Computed values

anatase TiO2 (I41/amd); vdW-DF3-opt2; formation energy: -3.26 eV per atom; vs measured: formation enthalpy -939.7 kJ/mol (anatase, 298 K)
hexagonal Zr6RuPbSe (P-6); PBEsol; magnetic moment: 0.00 μB per atom
monoclinic Li4Co3Ti2O9 (C2/m); harmonic phonons (r²SCAN+U, with PBEsol+U's Born charges); lowest optical phonon at Γ (negative if imaginary) by r2SCAN+U: 122 cm⁻¹; highest phonon at Γ without the LO shift by r2SCAN+U: 690 cm⁻¹; lowest phonon among the waves that double the cell (negative if imaginary) by r2SCAN+U: 80 cm⁻¹; most imaginary phonon (negative, or 0 if there is none) by r2SCAN+U: 0 cm⁻¹; top of the phonon spectrum by r2SCAN+U: 756 cm⁻¹; mean phonon frequency by r2SCAN+U: 356 cm⁻¹
tetragonal Zr5Ag4 (I4/mmm); r2SCAN; formation energy: -0.09 eV per atom
Ba2Al2GeSi (Imm2); PBEsol; phonon-limited resistivity at 300 K along the best direction: 71.96 μΩ cm; ratio of the highest to the lowest resistivity by direction: 3.66; phonon-limited resistivity at 77 K by Ziman's formula: 20.23 μΩ cm; rise of the phonon-limited resistivity with temperature at 300 K: 0.35 % per K; Drude lifetime of the electrons at 300 K: 4.4 fs; plasma energy in PBEsol: 3.41 eV
LiAsO2 (Iba2); r2SCAN; static dielectric constant: 5.9
SrCa3Br4F4 (P4mm); vdW-DF3-opt2; volume: 20.0 Å³ per atom
TiCoBeAl (F-43m), temperature: 300, doping: 20; a constant relaxation time in r²SCAN; Seebeck coefficient with 10²⁰ electrons per cm³ at 300 K from the bands alone: -293 μV/K; Seebeck coefficient with 10²⁰ holes per cm³ at 300 K from the bands alone: 320 μV/K
hexagonal RbBaAs (P63/mmc); HSE06+D3; magnetic moment: 0.00 μB per atom
Li2SrMg2P (Cmcm); r2SCAN; volume: 22.0 Å³ per atom
trigonal TlZnS2 (P-3m1); r²SCAN+rVV10, averaged at 300 K; mean hole mass: 0.58 mₑ
rhombohedral OsBe2Si2 (R-3m); r2SCAN; volume: 11.4 Å³ per atom
orthorhombic ordered K2.5Na2.5GaO4 (Pmc21), temperature: 200; Boltzmann equation in r²SCAN; mean lattice thermal conductivity at 200 K by the Boltzmann equation in r2SCAN: 1.07 W/(m K); lattice thermal conductivity in its worst direction at 200 K by the Boltzmann equation in r2SCAN: 0.88 W/(m K); ratio of the best direction's lattice thermal conductivity to the worst's at 200 K by the Boltzmann equation in r2SCAN: 1.38; mean width of the phonons, as a share of their frequency, at 200 K by the Boltzmann equation in r2SCAN: 3.4 %; share of the lattice thermal conductivity that is tunnelling between modes at 200 K by the Boltzmann equation in r2SCAN: 44 %
orthorhombic Rb2TeSe2 (Cmc21); r²SCAN+rVV10; formation energy: -0.99 eV per atom
orthorhombic Eu2OsRh4B4 (Fmmm); time-dependent LDA; main peak of electron energy loss by TDDFT: 31.1 eV
cubic Li6NCl3 (Fm-3m); r²SCAN+D4; density: 1.72 g/cm³; energy above competing phases: 94 meV/atom
TlSbSe2 (C2/c); r2SCAN; electron effective mass: 0.38 electron masses
tetragonal PtPb4 (P4/mcc); r²SCAN+rVV10; formation energy: -0.12 eV per atom
Cs2HF (Fm-3m); r2SCAN; magnetic moment: 0.00 μB per atom
trigonal KLiHgS2 (P3m1); r2SCAN; electron effective mass: 0.19 electron masses
CaPdPb (P-62m); PBE; volume: 24.0 Å³ per atom; vs measured: volume 23.00 Å³/atom (diffraction)
trigonal Li2AgB (P-3m1); r²SCAN with the coupling to phonons; Sommerfeld coefficient γ in r2SCAN: 3.21 mJ/(mol K²)
Rb3Ge2I2Br5 (Fmm2); r²SCAN+rVV10; volume: 36.2 Å³ per atom
cubic Ba2CdH6 (Fm-3m); LDA; volume: 13.9 Å³ per atom